First-principles data

ordered HgS₀.₅Se₀.₅ (#166) was studied in DFT (r2SCAN), where its mean Fermi velocity equals 5.231 10⁵ m/s.
the yttrium scandium aluminum nitride Y₃Sc₂AlN₆ (#8) (+1.6% biaxial strain in (100), no Poisson relaxation) was studied in DFT (PBEsol) (remark: doubtful: the gap is so narrow that the bands may be inverted), where its electron effective mass equals 0.20 electron masses.
MgNi3O4 (R-3m) (at 3 GPa) was studied in DFT (PBEsol) (remark: doubtful), where its calculated band gap equals 0.73 eV.
Cs2Se3 (Cmc21) was studied in MACE-MPA-0+D3(BJ) (machine-learned potential) (remark: doubtful: it relaxed to a cell whose proportions differ from the given one's by over 8%), where its volume equals 38.2 Å³ per atom. Experimentally, Cs2Se3 (Cmc21) has a volume of 37.86 Å³/atom (diffraction).
Ge4S2TeSe (Pm) was studied in r2SCAN+rVV10, where its calculated smallest direct gap equals 1.042 eV.
Cl₃Ni₃P₃Te (#146) (+1.6% [0001] uniaxial strain, lateral dimensions fixed) was studied in PBE+D3(BJ), where its density of states within about 0.2 eV of the Fermi level equals 0.647 states/eV per atom, its energy relative to the unstrained cell equals 0.489 meV/atom and its uniaxial stress, positive in tension equals 0.651 GPa.
WFe intermetallic (#65) was studied in PBE+rVV10L, where its density of states within about 0.4 eV of the Fermi level equals 0.802 states/eV per atom and its largest spin moment on one atom equals 1.938 μB.
AgInBi intermetallic (#44) (-1% strain applied along the [010] axis) was studied in DFT (PBEsol) (remark: doubtful), where its energy relative to the unstrained cell equals 0.345 meV/atom.